Crystal	Symmetry	Method	Remark	Result	observed
indium(III) phosphate	I4₁/amd	r2SCAN	-	magnetic moment per atom 0.00 μB/atom	-
SrPd₂Ge₂	I4/mmm	r2SCAN+rVV10	-	volume 19.6 Å³ per atom	-
α-Ti	P63/mmc	r2SCAN	-	crystallographic density D_x 4.59 g/cm³; energy relative to competing phases 22 meV/atom; cohesive energy per atom 4.67 eV atom⁻¹; electronic DOS g(E_F) 0.81 per eV per atom	density 4.507 g/cm³ (hcp, 293 K), cohesive energy 112.5 kcal/mol (enthalpy of sublimation)
tetragonal zinc difluoride	-	r2SCAN	-	calculated E_g (direct) 4.28 eV	band gap 7.0 eV
SrCu₂SiSe₄	Ama2	HSE06	-	calculated E_g (direct) 2.53 eV	-
alpha-zinc borate phosphate	-	PBEsol	-	crystallographic density D_x 4.42 g/cm³	density 4.442 g/cm³ (monoclinic, calculated from X-ray cell)
MgRh₆As₄	P6̄m2	r2SCAN	-	volume 15.2 Å³ per atom	volume 15.03 Å³/atom (diffraction)
MgCd3S3Te on InAs at −2.5% strain, cation first	-	VASP (LAK)	positive if it keeps its carrier in the second material	valence-band discontinuity ΔE_V 1.47 eV; offset between the conduction band minima -0.264 eV	-
CuAlS₂ containing 10^17 Zn atoms/cm³, grown at 500 °C, anion richness 1 (0 = anion-poor, 1 = anion-rich) and copper share 1	-	VASP (PBEsol)	-	log₁₀ of the valence-band hole concentration in cm⁻³ 19.61; acceptor level E_A 0.215 eV; log10 of the compensating charge density in cm⁻³ 14.38; supersaturation expressed as a chemical potential difference -0.584 eV	-
LaSb₂O₄Cl	P4/mmm	LDA	-	crystallographic density D_x 6.34 g/cm³	-
CsYBe₄N₄	P4/nbm	r2SCAN+rVV10	-	magnetic moment per atom 0.00 μB/atom	-
LaCoGaGe₂(100)	I4mm	RPBE	-	activation barrier E_a for dissociating gaseous H₂ on the surface, calculated with the RPBE functional 0.49 eV; RPBE activation energy for H₂* dissociation 0.97 eV; RPBE transition-state energy for H₂ dissociation 0.49 eV; RPBE molecular adsorption energy of H₂ -0.47 eV; E_ads(dissociated H₂, adjacent fragments, RPBE) 0.15 eV	-
SnSe:Na ([Na] = 10^19 cm⁻³, growth temperature 700 °C, anion share 1)	-	VASP (PBEsol with hybrid band edges)	in holes, at the solubility limit	log₁₀(doping limit/cm⁻³) 20.44	-
RhGeAs	P2₁/c	r2SCAN	-	crystallographic density D_x 8.20 g/cm³; cohesive energy per atom 4.49 eV atom⁻¹; electronic DOS g(E_F) 0.255 per eV per atom	-
lanthanum oxybromide	P4/nmm	r2SCAN	-	volume 21.8 Å³ per atom	volume 21.07 Å³/atom (diffraction)
FeCoAs	P6̄2m	r2SCAN	-	calculated VBM–CBM gap 0.00 eV	-
BaRh₂P₂	I4/mmm	PBE	-	E_f -0.99 eV atom⁻¹	-
ZnTe:P ([P] = 10^18.8 cm⁻³, growth temperature 1000 °C, anion share 0.3)	-	VASP (PBEsol with hybrid band edges)	-	log₁₀ of the valence-band hole concentration in cm⁻³ 18.80; log10 of the compensating charge density in cm⁻³ 16.83	-
Re Σ7(21-30) with B and C	-	VASP (PBEsol)	-	W_sep 5.88 J/m^2; solute embrittlement potency (EP) -0.468 eV per solute; dilation perpendicular to the boundary plane 0.349 Å	-
ScRhP(202̄1)	P6̄2m	r2SCAN	-	γ_surf 1.52 J/m^2	-
lanarkite (monobasic lead sulfate)	-	PET-OMat, on slabs that it relaxed and DFT didn't	-	weighted surface energy of the Wulff shape (slabs relaxed by MLIP only) 0.25 J/m^2; fraction of the equilibrium crystal shape covered by its dominant {hkl} family, from slabs relaxed only with a machine-learning potential 34 %; equilibrium morphology flatness (slabs optimized with a machine-learning force field alone) 1.23; elongation ratio of the Wulff construction (ML-potential-relaxed slabs, no DFT relaxation) 1.11; equilibrium morphology sphericity from slabs optimized solely with a machine learning force field 0.90	-
CsCl-type neptunium monotelluride	-	r2SCAN+rVV10	-	volume 28.0 Å³ per atom	-
CdSnF₆	R3̄	an optimally tuned hybrid with spin-orbit coupling	-	calculated VBM–CBM gap 9.17 eV	-
YTiNbO₆	Cm	r2SCAN	-	volume 12.9 Å³ per atom	-
Mg–P pair in Ga₃₅In₁N₃₆	-	HSE06 with charge correction, and PBE+U band edges corrected to HSE06	-	trap level above the valence band edge 1.104 eV; emission energy 1.72 eV	-
Ba2Ca(BO3)2	C2/m	PBE	-	crystallographic density D_x 4.40 g/cm³; energy relative to competing phases -25 meV/atom; cohesive energy per atom 6.21 eV atom⁻¹	-
AcCoSb₂	P4/nmm	r2SCAN	-	volume 26.5 Å³ per atom	-
Rh₆Sn₅B₂	P6̄2m	r2SCAN	-	magnetic moment per atom 0.00 μB/atom	-
Sr2AlNbO6	P-3m1	DD-r2SCANH with spin-orbit coupling	-	calculated VBM–CBM gap 5.43 eV	-
AcAuSb(0001)	P6₃/mmc	PET-MAD, on a structure that it relaxed and DFT didn't	-	C adsorption energy from a machine-learned potential (structure relaxed with the same potential) 2.63 eV; CO adsorption energy from relaxation with a machine-learned potential -1.99 eV; ΔE_ads(C) − ΔE_ads(CO) (MLIP energies, MLIP-relaxed geometry) 4.62 eV	-
Ca2ErCu3	P3m1	r2SCAN	4f moments left out	magnetic moment per atom 0.00 μB/atom	-
UCoGe₃	I4mm	r2SCAN	-	E_f -0.32 eV atom⁻¹	-